Simulation summary

formula; symmetry; system; theory; result; measured
NaICl2; R-3m, #166; -; DFT-r2SCAN; E_f -1.02 eV/atom; -
ZrCu2Sn2; I4/mmm, #139; -; MACE-MPA-0 (machine-learned potential); frequency of the lowest Γ-point optical mode (negative values denote imaginary frequencies) -38.07 cm^-1; -
rhombohedral Al4C3; R-3m; -3% biaxial strain in the (10-10) plane; PET-MAD-S 1.6 (machine-learned potential); cell volume per atom 11.0 A^3/atom; unstrained Al4C3 (R-3m): volume 11.42 Å³/atom (diffraction)
Ca3AlO; Pm-3m, #221; -; DFT (LDA); electronic density of states near the Fermi level (within about 0.4 eV) 0.593 states/eV per atom; -
Bi2TaNbO8; C2, #5; -; DFT-r2SCAN; "crystal density 8.627 g/cm³; average nearest-neighbor distance 1.987 Å; cell length a 7.124 Å; b 11.22 Å; c-axis length 5.064 Å; conventional unit cell angle β 128.8 degrees"; -
A15 V3Au; Pm-3n, #223; (001) biaxial strain, ε = -1.2%; r2SCAN+SOC; cell volume per atom 13.9 A^3/atom; unstrained V3Au (Pm-3m): volume 15.57 Å³/atom (diffraction)
SnGe5N8; F-43m, #216; (001) biaxial strain, ε = +1.6%; DFT-HSE06; calculated minimum direct band gap 2.877 eV; -
ZnHfN2; P3m1, #156; +3% uniaxial deformation along [0001]; DFT-r2SCAN; "elastic strain energy 11.75 meV/atom; axial stress under uniaxial loading (tensile positive) 10.47 GPa"; -